Calculated properties

1. Al$_4$PSb$_3$ (Cm, monoclinic): DFT (r2SCAN) computed bandgap 0.82 eV
2. Co$_4$PtGe (P$\bar{6}$m2, hexagonal), at the lattice parameters of Co$_4$NiGe: DFT-LDA computed bandgap 0.00 eV
3. GeSnO$_4$ (Cmmm, orthorhombic): hybrid DFT (HSE06) computed bandgap 2.78 eV
4. monoclinic lithium metavanadate, uniaxial [001] strain of +3%: DFT (PBEsol) computed bandgap 3.04 eV [expt.: unstrained LiVO3 (C2/c): band gap 3.1 eV (powder, 295 K, diffuse reflectance)]
5. potassium hexafluoromolybdate(III) (Fm$\bar{3}$m, cubic), at 15 GPa: HSE06@PBE computed bandgap 3.37 eV
6. antimony trisulfide (C2/m, monoclinic): r2SCAN+rVV10 computed bandgap 1.34 eV [expt.: Sb2S3 (orthorhombic stibnite, Pnma): band gap 1.7 eV (single crystal, optical absorption)]
7. lithium phosphate (Pnma, orthorhombic): HSE06@PBE computed bandgap 7.58 eV [expt.: band gap 8.0 eV (γ, single crystal)]
8. zinc-blende ScN (F-43m): hybrid DFT (HSE06) computed bandgap 3.60 eV [expt.: ScN (Fm-3m): band gap 0.9 eV]